PBE predicts that the (010) surface of NbTaHfC<sub>3</sub> (space group Imm2) (6.7 Å thick) (remark: doubtful: it includes the strain energy of another functional's geometry) has a surface formation energy of 1.54 J/m^2.

MACE-MPA-0 (machine-learned potential) gives L12 Ni<sub>3</sub>Fe (space group Pm-3m) a heat of formation of -0.09 eV atom⁻¹.

PBEsol predicts that Li2Mg4CoAu (space group R-3m) has a mean atomic volume of 16.3 Å³/atom.

PBEsol predicts that the (11-20) surface of InBiAsSb (space group R3m) (4.1 Å thick) has an average nearest-neighbour interatomic distance of 2.753 Å, a film thickness t from the outermost nuclear positions of 2.860 Å and a closest atom–atom distance of 2.650 Å.

PBEsol gives GaInO<sub>3</sub> (space group R3c) a CBM effective mass of 0.18 m₀.

PBEsol gives the (010) surface of ordered GeS<sub>0.2</sub>Te<sub>0.8</sub> (space group Cm) (8.1 Å thick) (remark: doubtful: it includes the strain energy of another functional's geometry) a surface formation energy of 0.34 J/m^2.

LDA gives the (11-20) surface of ordered Cd<sub>0.5</sub>Hg<sub>0.5</sub>Te (space group P3m1) (4.6 Å thick) (remark: doubtful: it includes the strain energy of another functional's geometry) a surface formation energy of 0.25 J/m^2.

PBE predicts that B1 LiCl has a calculated band gap of 6.29 eV. In experiments on LiCl (Fm-3m), the band gap is 9.4 eV.

PBEsol gives Zn substituting for Al (site 1 of 3) in Ga2Al3As4Sb (space group R3m) (1 in 12) an a of 4.057 Å, a cell length c of 50.14 Å, an average distance from the impurity site to the 4 nearest atoms of 2.443 Å and a volume change per atom of -0.387 %.

LDA predicts that a neutral S vacancy (next to 2 Pt and 1 Sn) in SnPtSSe3 (space group Pm) (24-atom cell, from the pure elements) (remark: doubtful: it includes the strain energy of another functional's geometry) has a formation energy E<sub>f</sub> of 2.33 eV.

r2SCAN gives the (001) surface of rock-salt KCl (space group Fm-3m) (15.6 Å film) a calculated lowest direct band-gap energy E<sub>dir</sub> of 5.827 eV. In the lab, bulk KCl (rock-salt, Fm-3m) shows a band gap of 8.5 eV (approximate).

PBE+D3(BJ) gives Br<sub>Se</sub> (site 1 of 5) in ordered In<sub>0.75</sub>Ga<sub>0.25</sub>Se<sub>0.625</sub>S<sub>0.375</sub> (space group Pm) (Br doping level: 10%) (remark: doubtful: the moment doesn't fit the electron count, so bands are partly filled on this k-mesh) a total magnetic moment per cell of 0.556 Bohr magnetons and a highest spin magnetic moment among all atomic sites of 0.042 Bohr magnetons.